First-principles data

compound; space group; system; experiment; functional; remark; result
Al3PAsSb; Cm; -; -; PET-OMat-S (machine-learned potential); -; Debye temperature from elastic constants 371.9 K
Pd3Cu3Ge2; R-3m; at 4 gigapascals; -; r²SCAN; -; density of states within about 0.2 eV of the Fermi energy 0.320 states/eV per atom
PbSnGeTe4; -; sheet, +1.6% biaxial strain in its plane; -; PET-OMat-S (machine-learned potential); -; "E_strain 2.189 meV atom⁻¹; mean in-plane stress (σxx + σyy)/2 (negative in compression) 0.902 N/m"
Cd2MgSeTe2; P3m1; -1% biaxial strain in the (0001) plane; -; PBE; -; calculated smallest direct gap 0.481 eV
WC-type NbN; P-6m2; -; volume = 10.44 Å³/atom (diffraction); LDA; -; mean atomic volume 10.5 A^3/atom
WMo2N3; P-3m1; -; -; PET-OMAD-S (machine-learned potential); -; incompressibility 353 GPa
Pd2NCl; P-4m2; -; -; PET-OMat-S (machine-learned potential); -; lowest q = 0 optical phonon frequency ν_opt (minus sign if imaginary) 105.3 cm-1
K2Ag2SeTe; P4mm; -; -; PBEsol; without LO-TO splitting; top zone-centre optical mode 143 cm-1
CdGeAs2; Amm2; -1% biaxial strain parallel to (001); -; PBE; -; mean atomic volume 26.6 A^3/atom
B2NSb; P-3m1; -; -; r²SCAN; -; density of states within about 0.2 eV of the Fermi energy 0.208 states/eV per atom
SiGe3C4; P-43m; -; -; PBEsol; -; calculated bandgap 1.65 eV
InFeCrO4; R3m; -; -; PET-OMat-S (machine-learned potential); -; mean atomic volume 12.6 A^3/atom
Si2GeO6; C222; +2% equibiaxial strain in (001), other strain components zero; -; r²SCAN; doubtful; "directionally averaged hole effective mass (harmonic mean) 2.860 m_e; E_strain 8.435 meV atom⁻¹"
FeAl2B6; C2/m; -; -; PBE; -; "density of states within about 0.2 eV of the Fermi energy 0.233 states/eV per atom; spin polarization ratio near the Fermi energy -10.25 %; largest atomic spin magnetic moment 1.937 μ_B"
Sr3Ti2SnO9; P4/mmm; ε_[100] = +1.2%, uniaxial; -; PBE; -; "E_strain 1.302 meV atom⁻¹; uniaxial stress (+ tensile, − compressive) 2.865 GPa"
InGaN2; P3m1; +1.2% biaxial strain parallel to (0001); -; PBEsol; doubtful: the gap is so narrow that the bands may be inverted; directionally averaged hole effective mass (harmonic mean) 0.126 m_e